Computed values

r2SCAN gives the tetragonal ScHfZnIn (110) surface (P4mm, #99) (8.9 Å film) a surface energy of 1.4 J/m2.
LDA gives the orthorhombic SrHN (010) surface (Pnma, #62) (7.8 Å film) an electron affinity of 1.3 eV.
r2SCAN gives tetragonal Ir4InSe8 (I-4m2, #119) an a-axis length of 7.519 Å and a unit cell dimension c of 10.63 Å.
r2SCAN predicts that selenium-site bismuth (site 2 of 3) in monoclinic Cd6S2Se3Te (Cm, #8) (1 in 9) has a substitution energy of 2.6 eV.
DD-r2SCANH gives germanium-site bismuth in tetragonal GeSe2 (I-42d, #122) (1 in 16) a calculated widest band gap in the vicinity of the Fermi level of 1.158 eV, a calculated energy of the lowest unoccupied state relative to the highest occupied state of 1.026 eV, a net μ_spin per cell of 1 μ_B and a largest on-site spin moment of 0.154 μ_B. In experiments on undoped GeSe2 (amorphous), the optical gap is 2.2 eV (optical absorption).
HSE06 gives fluorine-site chlorine in trigonal Na2SnF6 (P-31m, #162) (1 in 36) a calculated widest band gap in the vicinity of the Fermi level of 5.963 eV and a calculated energy of the lowest unoccupied state relative to the highest occupied state of 5.963 eV.
HSE06 gives phosphorus-site silicon in rhombohedral Ba2AuP (R3m, #160) (1 in 7) a calculated widest band gap in the vicinity of the Fermi level of 0.671 eV, a calculated energy of the lowest unoccupied state relative to the highest occupied state of 0.671 eV, a net μ_spin per cell of 1 μ_B and a largest on-site spin moment of 0.139 μ_B.
HSE06 predicts that BeCdSnSiP4 (I-4) has a calculated band gap of 1.5 eV.
LDA predicts that L10 NiFe (P4/mmm) has a mean density of states in a window of roughly ±0.4 eV centred on E_F of 1.049 states/eV per atom, a spin polarization near the Fermi level of -0.73 % and a largest on-site spin moment of 2.300 μ_B. Experiment gives NiFe (alloy, Fm-3m) an ordered moment of 2.6 μB (for Fe, neutron diffuse scattering).
PBEsol predicts that orthorhombic MgIrO4 (Pnc2, #30) has a mean density of states in a window of roughly ±0.4 eV centred on E_F of 0.658 states/eV per atom.
HSEsol gives the tetragonal CaTaNO2 (100) surface (I4/mcm, #140) (10.9 Å film) a valence band maximum below the vacuum level of 5.8 eV.
BLYP predicts that a (001) film of Sc5Bi4Se (about 15 Å thick (on the ordered crystal's own axes)) has a work function of 3.6 eV.
SevenNet-0 (machine-learned potential) gives aluminum-site silicon in cubic MgZrRhAl (F-43m, #216) (1 in 8) a substitution energy of 0.4 eV.
HSE06 predicts that rhombohedral Al8AsP3Sb4 (R-3m, #166) has a calculated band gap of 0.0 eV.
PET-OMAD-S (machine-learned potential) gives the monoclinic HfTi4MoN6 (100) surface (C2/m, #12) (9.1 Å film) a surface energy of 2.6 J/m2.
HSE06 gives the (11-20) surface of AuSb (R-3m) (6.1 Å film) a calculated band gap of 0.0 eV.
HSEsol+SOC predicts that the (101) surface of LaZnPO (P4/nmm) (3.6 Å film) has an electron affinity of 1.8 eV.
r2SCAN+D4 predicts that the orthorhombic MgCdSSe (010) surface (Pmc21, #26) (21.5 Å film) has a surface energy of 0.5 J/m2.
PET-OMat-S (machine-learned potential) gives monoclinic Au3Ag4 (C2/m, #12) (remark: without LO-TO splitting) a maximum zone-center phonon frequency (no LO-TO splitting) of 158 cm⁻¹.
r2SCAN predicts that the trigonal TlNO2 (10-10) surface (P3121, #152) (6.4 Å film) has a valence band maximum below the vacuum level of 5.4 eV.
r2SCAN gives neutral antisite titanium on the rhodium sublattice in tetragonal YTi2Rh2 (I4/mmm, #139) (25-atom cell) an average outward breathing displacement of the defect's nearest neighbours of 0.009 Å and a maximum displacement of a host atom from its unrelaxed position of 0.168 Å.
r2SCAN+D3(BJ) predicts that a neutral sulfur self-interstitial in trigonal Pt3SeS3Te2 (P3m1, #156) (36-atom cell) has a mean density of states in a window of roughly ±0.4 eV centred on E_F of 0.295 states/eV per atom.
r2SCAN+D3(BJ)-ATM predicts that a neutral tin-site vacancy (next to 6 Au) in trigonal AuCuSn2 (P-3m1, #164) (36-atom cell) has a mean density of states in a window of roughly ±0.4 eV centred on E_F of 0.342 states/eV per atom.
r2SCAN+SOC predicts that the hexagonal SrGa5 (11-20) surface (P6/mmm, #191) (9.1 Å film) has a work function of 3.4 eV.